Calculated properties

PET-OMATPES (a learned potential that was trained on r2SCAN), at its own relaxed structure and not DFT's gives half-Heusler SnPtTi a formation energy per atom of -0.9 eV/atom. LAK gives demicheleite-(Cl) (bismuth sulfochloride) a formation energy per atom of -0.8 eV/atom. Experimentally, BiSCl (Pnma) has a formation enthalpy of -208 kJ/mol, or -0.717 eV per atom (give or take 0.023, at 298 K, from decomposition pressures). RPBE predicts that Nb4Sr5O15 (#165) has a formation energy per atom of -2.8 eV/atom. DFT (PBE) predicts that aluminate sodalite WAl6Ca4O16 (#217) has a formation energy per atom of -2.9 eV/atom. RPBE gives beta-germanium disulfide (#14) (remark: it relaxed far from the starting structure) a formation energy per atom of -0.3 eV/atom. When GeS2 (P21/c) is measured, the formation enthalpy is -125 kJ/mol (at 298 K, by fluorine bomb calorimetry). rVV10 predicts that B2 MgLa has a formation energy per atom of -0.1 eV/atom. When it is measured, the formation enthalpy is -24.3 kJ/mol, or -0.126 eV/atom (298 K). HSE06, corrected for spin-orbit coupling predicts that tetragonal scheelite bismuth vanadate (#88) has a formation energy per atom of -1.9 eV/atom. DFT (r2SCAN) predicts that Nb2CAs MAX phase (#194) has a formation energy per atom of -0.8 eV/atom. r2SCAN+D3 predicts that L12 Pt3Y (#221) has a formation energy per atom of -1.1 eV/atom. In the lab, it shows a formation enthalpy of -347.6 kJ/mol (direct synthesis calorimetry). PBE+D3 predicts that NiYGe3 (#65) has a formation energy per atom of -0.6 eV/atom. r2SCAN+D4 predicts that mullite-type Ga4Bi2O9 has a formation energy per atom of -1.9 eV/atom. BEEF-vdW gives antifluorite lithium selenide a formation energy per atom of -1.3 eV/atom. In experiments on it, the formation enthalpy is -425.9 kJ/mol (298.15 K, bomb calorimetry). DFT (PBEsol) predicts that Ti3AlC2 (P63/mmc) has a formation energy per atom of -0.8 eV/atom. DFT (r2SCAN) gives VAgRb2S4 (#70) a formation energy per atom of -1.1 eV/atom. SCAN predicts that Y-124 (Ba2YCu4O8) (#65) has a formation energy per atom of -1.9 eV/atom. DFT (PBE) predicts that hexagonal perovskite Ta4Ba5O15 has a formation energy per atom of -3.0 eV/atom.